First-principles data

vdW-DF3-opt1 run on ScTiIr in P6̄2m, no. 189, (101̄0) face, film thickness 3.8 Å finished: electron work function = 3.19 eV
GGA-PBEsol run on Cs₂PtCl₂Br₂ in Pmm2, no. 25, Pt_Br×, 28-site supercell, all Δμ = 0 relative to the elemental phases finished: defect formation enthalpy ΔH_f = 5.27 eV
r²SCAN run on CoAg in P3m1, (11-20) surface, 5.4 Å film finished: electron work function = 4.19 eV
mBEEF run on TiFeO₄ in I4̄m2, no. 119 finished: electronic density of states near the Fermi level (within about 0.4 eV) = 0.166 states/eV per atom, spin polarisation in the vicinity of the Fermi level = 38.72 %, maximum site-projected spin moment = 3.455 μ_B
MS0 run on Hf2Zr2N3 in Cm, S substituting for N (site 3 of 6), 1 in 18 (remark: doubtful: it includes the strain energy of another functional's geometry) finished: substitution energy E_sub = 2.16 eV
HSEsol run on HfTiNi₂ in R3̄m, no. 166, (112̄0) face, film thickness 4.1 Å (remark: doubtful: it includes the strain energy of another functional's geometry) finished: γ_surf = 2.12 J m-2
HSE run on ScCuSe2 in C2/m, (100) surface, 12.5 Å film finished: mean nearest-neighbour distance = 2.469 Å, film thickness measured between the outermost atomic centers = 10.37 Å, shortest interatomic distance d_min = 2.340 Å
r²SCAN-L run on WMoSe₂Te₂ in Cm, no. 8, two-dimensional structure, 2 layers thick finished: electron affinity = 3.78 eV
HSE run on Ta3Cu2Al3 in P3m1 finished: computed bandgap energy = 0.00 eV
HSE run on CaRhFeAs₂ in F222, no. 22 finished: computed bandgap energy = 0.00 eV
HSE run on TiIrCuAl in F-43m, Co substituting for Ir, 1 in 8 (remark: doubtful: it includes the strain energy of another functional's geometry) finished: substitution energy E_sub = 2.12 eV
r²SCAN+rVV10 run on NaNiO₂ (sodium nickel oxide) in P2₁/c, no. 14 finished: maximum site-projected spin moment = 0.863 μ_B; vs experiment: NaNiO2 (monoclinic Jahn-Teller distorted layered structure, C2/m): ordered moment = 1 μB (powder, for Ni, neutron diffraction)
GGA-PBEsol run on Mg₄La₂RhAg in Amm2, no. 38, Y_La (13-fold site), 1 of 8 replaced finished: substitution energy E_sub = 0.02 eV
SG4 run on Bi₂WO₆ (bismuth tungstate) in C2/m, no. 12 (remark: doubtful) finished: electron band mass = 2.70 m_0
HISS run on Au₂Ag in I4/mmm, no. 139, Li_Ag, 1 of 9 replaced finished: electronic density of states near the Fermi level (within about 0.4 eV) = 0.229 states/eV per atom
SevenNet-l3i5 (machine-learned potential) run on V₈Mo₄Cr in C2/m, no. 12 finished: average volume per atom = 13.9 Å³/atom